r2SCAN gives trigonal scandium indium gallium nitride (ScInGaN₃) (space group P3m1) (at 6 gigapascals) an a-axis lattice constant of 3.149 Å, a lattice constant c of 7.609 Å, a theoretical density of 6.899 g/cc, a mean distance to the closest neighbouring atom of 2.195 Å, a shortest bond length from Ga to its first coordination sphere of 2.154 Å and a longest Ga–neighbour distance in the first coordination sphere of 2.160 Å. PBEsol gives Sn3GeSe4 (space group Cm) (at 1 GPa) an a-axis lattice constant of 15.49 Å, a unit-cell edge length b of 3.797 Å, a lattice constant c of 10.99 Å, a theoretical density of 5.350 g/cc, a mean distance to the closest neighbouring atom of 2.651 Å and a shortest bond length from Se to its first coordination sphere of 2.550 Å. r2SCAN gives orthorhombic Mn-Fe compound MnFe₂ (space group Cmcm) ((100)-plane biaxial strain: +1.2%) an a-axis lattice constant of 2.425 Å, a unit-cell edge length b of 12.86 Å, a lattice constant c of 3.917 Å, a theoretical density of 9.061 g/cc, a mean distance to the closest neighbouring atom of 2.412 Å and a shortest bond length from Mn to its first coordination sphere of 2.411 Å. Measurements on Ba2ScNbO6 (Fm-3m) at ambient pressure find a = 8.234 Å (X-ray powder diffraction). r2SCAN gives double perovskite Ba₂ScNbO₆ (space group Fm3̄m) (at 4 gigapascals) an a-axis lattice constant of 8.180 Å, a theoretical density of 6.170 g/cc, a mean distance to the closest neighbouring atom of 2.181 Å, a shortest bond length from Sc to its first coordination sphere of 2.102 Å, a longest Sc–neighbour distance in the first coordination sphere of 2.102 Å and a volume strain εV of -2.324 %. r²SCAN+D3(BJ) predicts that HfPtSe2Te2 (space group Cm) has an a-axis lattice constant of 6.679 Å, a unit-cell edge length b of 3.859 Å, a lattice constant c of 12.08 Å, a theoretical density of 8.394 g/cc, a mean distance to the closest neighbouring atom of 2.666 Å and an average distance from Hf to its 6 nearest neighbors of 2.775 Å. r2SCAN gives Mg2La2Sb2N (space group I4/mmm) an a-axis lattice constant of 4.579 Å, a lattice constant c of 16.13 Å, a theoretical density of 5.733 g/cc and a mean distance to the closest neighbouring atom of 2.575 Å. r2SCAN gives orthorhombic CdSiPBi (space group I2₁2₁2₁) (-1.2% axial strain in the [010] direction) an a-axis lattice constant of 5.895 Å, a unit-cell edge length b of 6.180 Å, a lattice constant c of 11.68 Å, a theoretical density of 5.936 g/cc, a mean distance to the closest neighbouring atom of 2.471 Å and a shortest bond length from Cd to its first coordination sphere of 2.630 Å. r2SCAN gives orthorhombic magnesium zinc selenide (MgZn₂Se₃) (space group Imm2) an a-axis lattice constant of 4.066 Å, a unit-cell edge length b of 12.22 Å, a lattice constant c of 5.770 Å, a theoretical density of 4.540 g/cc and a mean distance to the closest neighbouring atom of 2.471 Å. r2SCAN predicts that Sr2La2O2S3 (space group C2/m) has an a-axis lattice constant of 13.65 Å, a unit-cell edge length b of 4.140 Å, a lattice constant c of 10.56 Å, a theoretical density of 4.233 g/cc, a mean distance to the closest neighbouring atom of 2.483 Å and a conventional unit cell angle β of 130.2 °. r2SCAN predicts that Pt4Cu (space group I4/m) has an a-axis lattice constant of 6.132 Å, a lattice constant c of 3.889 Å, a theoretical density of 19.16 g/cc and a mean distance to the closest neighbouring atom of 2.701 Å. r²SCAN+rVV10 gives rhombohedral lithium molybdenum bromide (Li₂MoBr₆) (space group R3̄) an a-axis lattice constant of 6.567 Å, a lattice constant c of 18.16 Å, a theoretical density of 4.330 g/cc and a mean distance to the closest neighbouring atom of 2.580 Å. r2SCAN predicts that rhombohedral Ba-Ag-Cu compound Ba₂AgCu (space group R3m) ((112̄0)-plane biaxial strain: -3%) has an a-axis lattice constant of 4.558 Å, a lattice constant c of 24.37 Å, a theoretical density of 4.945 g/cc, a mean distance to the closest neighbouring atom of 2.967 Å, a shortest bond length from Ba to its first coordination sphere of 3.300 Å and a longest Ba–neighbour distance in the first coordination sphere of 3.440 Å.